- Li1 Ni1 Pd1 Si1 (F-43m): r2SCAN shear modulus of elasticity 48 GPa, tensile modulus 132 GPa
- Fe1 H2 Mn1 O4 (Fdd2): a study of an altermagnet's splitting in HSE06 (with r²SCAN+U's k-mesh correction) (remark: from a coarse k-mesh) average altermagnetic spin splitting (HSE06) 0.129 eV
- Y3InB (Pm-3m): r2SCAN theoretical density 5.06 g/cm^3, energy above the convex hull of competing phases 83 meV atom⁻¹, cohesive energy (E_coh) 4.59 eV per atom, total DOS at the Fermi energy 0.96 per eV per atom
- Li7 S2 Sb1 (Immm): PBE ΔE_f -0.96 eV per atom
- Br6 K2 Pt1 (I4/m): r²SCAN+rVV10 theoretical density 4.71 g/cm^3, energy above the convex hull of competing phases -93 meV atom⁻¹, cohesive energy (E_coh) 3.02 eV per atom; vs lab value: Br6 K2 Pt1 (Fm-3m): density = 4.66 g/cm³
- RbSbO2 (C2/c): r2SCAN theoretical VBM–CBM gap 2.56 eV
- Cs1 S2 V1 (Immm): r²SCAN+rVV10 volume 29.7 A^3/atom
- Cs1 O4 Rb1 W1 (Pnma): HSEsol theoretical VBM–CBM gap 6.35 eV
- In1 Na1 Sc2 Se4 (C2/m): HSEsol ΔE_f -1.57 eV per atom
- In1 O4 Ta1 (Pnc2): r²SCANh theoretical direct gap E_g^dir 5.06 eV, theoretical density 8.29 g/cm^3, energy above the convex hull of competing phases 31 meV atom⁻¹
- Mo1 Ni2 O5 (I41/amd): r²SCAN+U volume 12.7 A^3/atom
- H1 O2 Rh1 (Pmn21): PBE+D3 theoretical direct gap E_g^dir 1.27 eV
- Ru5 S2 Se10 Zn2 (Pca21): r2SCAN compression modulus 128 GPa
- La1 S3 Sc1 (Pnma): r²SCAN+rVV10 magnetic moment 0.00 Bohr magnetons per atom
- cubic Ca2Si, compare: structure: PBE PBE-optimized volume 30.68 A^3/atom, ΔE_f (PBE) -0.452 eV per atom; vs lab value: Ca2Si (Pnma): formation enthalpy = -168 kJ/mol, or -0.5804 eV/atom (powder, 298 K, Knudsen effusion mass spectrometry and microbalance)
- Re3 V1 (Ama2), non-spin-polarized: PBE theoretical VBM–CBM gap 0.00 eV; vs lab value: Re3 V1 (phase not stated): band gap = 0 eV (a metal, no gap)